Computed values

We ran r2SCAN+SOC on VNa₃O₄ (I4̄2m) (lattice fixed to that of Ag₃VO₄) (remark: doubtful) and found that its hole eff. mass (directional harmonic avg.) is 5.578 m_0.
When ordered Cd₀.₅Zn₀.₅Al₂O₄ (F4̄3m) (under uniaxial strain of +4.5% in the [110] direction) is calculated with PBE, the V/N is 10.5 Å³/atom.
When Pb2CuWO6 (I4/m) is calculated with PBEsol, the unit cell dimension a is 5.322 angstrom, the c lattice constant is 8.888 angstrom, the D_calc is 9.995 g/cc and the mean distance to the closest neighbouring atom is 2.075 angstrom.
When ordered CoGe₀.₅Si₀.₅ (P2₁) ((001) plane strained biaxially by +3%, remaining dimensions unchanged) is calculated with PET-OMAD-S+D3(BJ) (machine-learned potential), the ΔE vs. the undeformed cell is 28.10 meV per atom and the average in-plane stress (tensile positive) is 12.59 GPa.
We ran bond-order (force field) on ordered CdSe₀.₃₇₅Te₀.₆₂₅ (Pm) (Pm ordering, 33% unlike pairs) and found that its energy per atom referenced to the Pm-ordered phase with 46% unlike pairs is -0.480 meV per atom.
When Sr2TiZrO6 (P4/mmm) (at 4 GPa) is calculated with PBE, the computed bandgap energy is 2.46 eV.
When ordered CuIn₀.₅Al₀.₅O₂ (P6̄m2) (under uniaxial strain of +2% in the [0001] direction) is calculated with PET-OMat-S (machine-learned potential), the V/N is 12.2 Å³/atom.
We ran PBEsol on ordered LiGa₀.₅Al₀.₅O₂ (C2/m) (ε_biax = +3% in the (010) plane) and found that its unit cell dimension a is 9.975 angstrom, its unit-cell parameter b is 2.831 angstrom, its c lattice constant is 5.113 angstrom, its D_calc is 4.075 g/cc, its mean distance to the closest neighbouring atom is 2.003 angstrom and its d_min(Li–first shell) is 2.144 angstrom.
When ordered Ga₀.₂₅Sc₀.₅In₀.₂₅N (P4/mmm) is calculated with PBEsol, the incompressibility is 200 GPa.
When rock-salt VN (Fm-3m) is calculated with AM05, the electronic DOS in a window of about ±0.2 eV centered on the Fermi energy is 0.797 states/eV per atom, the mean carrier speed at the Fermi energy is 4.491 10⁵ m/s, the G_H is 171.5 GPa, the E_VRH is 440.1 GPa, the second-order elastic constant C11 is 683.6 GPa and the second-order elastic constant C12 is 165.2 GPa. In the lab, it shows a shear modulus of 159 GPa (isotropic average) and a Young's modulus of 357 GPa (NaCl type). In the lab, VN (Fm-3m) shows a C11 of 533 GPa (film, line-focus acoustic microscopy). In the lab, VN (cubic, Fm-3m) shows a C12 of 142 GPa (epitaxial single-crystal film on MgO(001), 2.6 um thick, SAW velocity directional variation).
When ordered CdS₀.₂₅Se₀.₂₅Te₀.₅ (Pmm2) is calculated with rVV10, the D_calc is 6.271 g/cc, the mean distance to the closest neighbouring atom is 2.760 angstrom, the unit cell dimension a is 4.313 angstrom, the unit-cell parameter b is 11.37 angstrom, the c lattice constant is 4.405 angstrom and the mean distance between the Cd site and its first-shell neighbors is 2.803 angstrom.
When a sheet of Ge₂MoCrTe₆ is calculated with PBE, the CBM depth below vacuum is 4.80 eV.
We ran LDA on ZrNbC₂ (P4/mmm) (lattice fixed to that of HfZrC₂) and found that its electronic DOS in a window of about ±0.2 eV centered on the Fermi energy is 0.329 states/eV per atom.
We ran PBE on ferroelectric NbLiO₃ (R3c) (starting from the monoclinic Cc structure) and found that its computed bandgap energy is 3.48 eV. When it is measured, the band gap is 3.88 eV (UV absorption edge).
We ran PBEsol on ordered Zr₀.₅Ti₀.₅Ge (Amm2) and found that its electronic DOS in a window of about ±0.2 eV centered on the Fermi energy is 0.439 states/eV per atom and its mean carrier speed at the Fermi energy is 3.538 10⁵ m/s.
We ran r²SCAN on ordered In₀.₇₅Ga₀.₂₅P (R3m) (under uniaxial strain of +3% in the [0001] direction) and found that its average electron effective mass is 0.08 m_0.
We ran HSE06 on ScGa2AlN4 (Pm) and found that its computed minimum direct energy gap is 3.810 eV.
When ordered Hf₀.₂₅Zr₀.₂₅Ti₀.₅O₂ (Pmm2) (under 5 GPa pressure) is calculated with PBEsol, the maximum first-shell bond length around hafnium is 2.010 angstrom and the ΔV/V is -2.585 %.
We ran EAM (force field) on AuPt (P4/mmm) (ε_biax = +1% in the (110) plane) and found that its V/N is 17.1 Å³/atom.
When Ba4Hf2ZrTiO12 (I4mm) (-0.5% uniaxial strain along [100]) is calculated with PBE, the V/N is 14.5 Å³/atom.
We ran HSE06@PBE on a sheet of Sb₂SeTe₂ (in-plane strain: +1%, biaxial) and found that its CBM depth below vacuum is 4.39 eV.
We ran HSE06 on PdS (P4₂/mmc) (lattice fixed to that of PtS) and found that its computed bandgap energy is 1.03 eV. When PdS (P42/m) is measured, the band gap is 1.6 eV (approximate, n-type).
We ran r2SCAN+rVV10+SOC on PTaC₂ (R3m) (remark: doubtful: it includes the strain energy of another functional's geometry) and found that its formation energy per atom is 0.30 eV/atom.
We ran PBE on B4PN3 (P-43m) and found that its formation energy per atom is -0.53 eV/atom.